* FeTa3 in P4/mmm, No. 123: LDA (VWN) DOS near EF (about ±0.2 eV) 0.694 states/eV per atom, mean magnitude of the group velocity on the Fermi surface 4.588 10⁵ m/s, spin polarization ratio near the Fermi energy 14.92 %, maximum site-projected spin moment 0.697 μB
* Ni3Pd in Pm-3m, on the lattice of Ni3Fe: LAK net magnetic moment μ 0.72 Bohr magnetons per atom; vs measured: unstrained Ni0.75Pd0.25 (alloy, Fm-3m): saturation moment per atom 0.59 μB
* BeHF in I212121, No. 24, (100) in-plane biaxial strain of -3%, no out-of-plane cell relaxation: DFT (PBEsol) computed direct band gap 6.374 eV
* Au2AgAsS4 in I-42m, No. 121: PET-OMAD-S (machine-learned potential) min. optical phonon freq. at Γ (imag. as negative) -26.68 cm-1
* Mg3ZnO4 in R-3m: DFT (PBEsol) computed direct band gap 3.285 eV
* Al4Ga2N3P3 in Cm: BEEF-vdW mixing enthalpy with respect to R3m Al2NP and R3m Ga2NP -2.594 meV/atom
* CuCo2Ti3 in P4/mmm, No. 123, under biaxial strain of +1.5% in the (001) plane: DFT (PBEsol) min. optical phonon freq. at Γ (imag. as negative) 76.92 cm-1
* MnCuYGe2 in I-4m2, No. 119, uniaxial [110] strain of +1.5%, laterally clamped: HSE06 hybrid DFT computed band gap 0.00 eV
* K2NiF4-type RuBa2O4 in I4/mmm, No. 139: HSE06 hybrid DFT E_f -2.01 eV per atom
* Hf3Si2 in P4/mbm, No. 127: MS-PBEl V/N 17.8 Å³/atom
* PdS2Cl6 in P-1, No. 2, under an applied pressure of 4 GPa: rVV10 V/N 21.6 Å³/atom
* 4H-zinc sulfide, applied [1-100]–[11-20] shear of +4.5%: DFT (PBEsol) energy difference ΔE with respect to the unstrained lattice 4.090 meV/atom, shearing stress (τ) 1.515 GPa
* ScSe2 in C2/m, No. 12: DFT (PBEsol) V/N 20.5 Å³/atom
* Sc2Lu2S3O4 in Amm2, No. 38: DFT (PBEsol) mean high-frequency relative permittivity 7.091, direction-averaged n(0) 2.663
* Zn2Cd2Mg2Te5Se in C2, No. 5: HSE06 hybrid DFT E_f -0.78 eV per atom
* SrCaLi in P4/nmm: r2SCAN meta-GGA (remark: doubtful) DOS near EF (about ±0.2 eV) 0.974 states/eV per atom
* La2S2Se in Immm, No. 71: r2SCAN meta-GGA E_f -2.42 eV per atom
* W2HgZn3O8 in P1, No. 1, uniaxial strain ε = +1.2% along [001]: LC-ωPBE computed direct band gap 6.524 eV
* SrCaMgAs2 in Cmc21: DFT (PBEsol) speed of sound (shear waves, polycrystal) 2.732 km s⁻¹, θD^el 304.4 K
* GaAlSb2O8 in P2, No. 3: HSE06 hybrid DFT computed direct band gap 3.723 eV
* TaPt in Pmma: DFT (PBEsol) DOS near EF (about ±0.4 eV) 0.744 states/eV per atom, highest Γ-point phonon frequency of the simulation cell 199.1 cm-1
* AlZrC2 in P4/mmm, No. 123: DFT (PBEsol) elastic modulus C13 116.5 GPa, elastic modulus C33 329.2 GPa, elastic modulus C44 87.30 GPa, polycrystalline Poisson's ratio ν (Hill average) 0.272, polycrystalline P-wave velocity 8.147 km s⁻¹, speed of sound (shear waves, polycrystal) 4.559 km s⁻¹
* Cu6SnWSe4S4 in Imm2, +1.6% biaxial strain in the (010) plane: r2SCAN meta-GGA energy difference ΔE with respect to the unstrained lattice 3.274 meV/atom, mean in-plane stress σ∥ (positive = tensile) 1.543 GPa
* Bi2Sr2S5 in C2/m, No. 12: AM05 hole effective mass mh* harmonically averaged over directions 0.289 m_0